Computed values

r2SCAN+U gives the manganese chromium iodide MnCrI<sub>4</sub> in P2/c a magnetic moment of 0.0 μ_B/atom.

r²SCAN predicts that Ta4CoRu2Os in I4/mmm has a cell volume per atom of 16 Å^3/atom.

Experiment gives CaFe2O4 (Pnma) a formation enthalpy of -363.47 kcal/mol (single crystal, 298 K). r²SCAN gives monocalcium ferrite in Pnma a ΔE<sub>f</sub> of -2.1 eV atom⁻¹.

HSE06 predicts that Cs3Sn2I2Cl5 in I4/mmm has a computed min. direct gap of 1.90 eV, a crystal density of 3.69 g/cm^3 and a ΔE vs. competing phases of 10 meV per atom.

Experiment gives MgAl2S4 (Pnma) a band gap of 4.14 eV (single crystal, 300 K, optical energy gap). DD-RSH-CAM gives magnesium thioaluminate in Imma a computed band gap of 3.1 eV.

PBEsol gives ThNi8BeSi4 in I4/mcm a full-QHA α<sub>V</sub>/3 at room temperature (PBEsol) of 10.5 ×10⁻⁶ K⁻¹ and a proportion of the expansion from γ > 0 modes offset by γ < 0 modes at room temperature in PBEsol of 0.0 %.

r²SCAN predicts that niobium(IV) iodide in Cc has a magnetic moment of 0.0 μ_B/atom.

r²SCAN predicts that Pd2VSn in I4/mmm has a ΔE<sub>f</sub> of -0.4 eV atom⁻¹.

r²SCAN gives the barium zinc arsenide BaZnAs in Immm a crystal density of 5.54 g/cm^3, a ΔE vs. competing phases of 75 meV per atom, an E<sub>coh</sub> per atom of 3.04 eV atom⁻¹ and a DOS at the Fermi level of 0.25 per eV per atom.

When GeO2 (phase not stated) is measured, the formation enthalpy is -538 kJ/mol (298 K). HSE06 predicts that germanium(IV) oxide in I4<sub>1</sub>/amd has a ΔE<sub>f</sub> of -1.6 eV atom⁻¹.

HSE06 gives CsBi2CuS4 in Cmc21 a computed min. direct gap of 1.27 eV.

r²SCAN predicts that gamma-manganese monoselenide has a maximum on-site magnetic moment of 4.26 μ_B, a μ<sub>0M</sub> of 0.00 T and a magnetic energy difference ΔE = E<sub>other</sub> − E<sub>FM</sub> (lowest-energy other order) of -123 meV per magnetic atom.

r²SCAN predicts that Cs3SbS4 in R3c has a magnetic moment of 0.0 μ_B/atom.

r2SCAN+rVV10 predicts that CuZnO<sub>4</sub>H<sub>4</sub> in Pc has a computed band gap of 1.4 eV.

r²SCAN gives RbBrCl<sub>2</sub> in Cccm a magnetic moment of 0.0 μ_B/atom.

r2SCAN+rVV10 predicts that Tl2SbAsO6 in P-31c has a computed band gap of 2.7 eV.

PBE linear response, Monte Carlo gives intermetallic Fe<sub>5</sub>Sn in F-43m (transition: Curie) a T<sub>C</sub> (linear response) of 909 K.

HSE06 gives Cs2Pt3Se4 in Fmmm a computed band gap of 2.2 eV.

PBEsol predicts that titanium monohydride in Ibam has a cell volume per atom of 9 Å^3/atom.

the RPA on formation and cohesion (on PBEsol's orbitals) gives Be<sub>2</sub>PN<sub>3</sub> in Imm2 a compound formation energy from RPA total energies of -1.06 eV atom⁻¹ and a RPA cohesive energy of 5.09 eV atom⁻¹.

As measured, CsPbCl3 (Pm-3m) has a density of 4.168 g/cm³ (cubic perovskite, 323 K, X-ray). HSEsol predicts that cubic perovskite caesium lead chloride has a computed min. direct gap of 2.52 eV, a computed band gap with SOC of 1.23 eV, a crystal density of 4.17 g/cm^3 and a ΔE vs. competing phases of 18 meV per atom.

r²SCAN predicts that PtTa2Se7 in C2/m has a crystal density of 7.78 g/cm^3, a ΔE vs. competing phases of 0 meV per atom, an E<sub>coh</sub> per atom of 4.65 eV atom⁻¹ and a DOS at the Fermi level of 0.10 per eV per atom.

r2SCAN with independent particles and HSE06's gap, at long wavelengths gives KSc2InSe4 in P2/m (gap: HSE06, wavelength: 589, thickness: 500) an independent-particle refractive index in the long-wavelength limit of 2.82 and a long-wavelength birefringence in the independent-particle approximation of 0.081.

r²SCAN gives Li<sub>4</sub>N<sub>4</sub>C in P4/mmm a ΔE<sub>f</sub> of -0.5 eV atom⁻¹.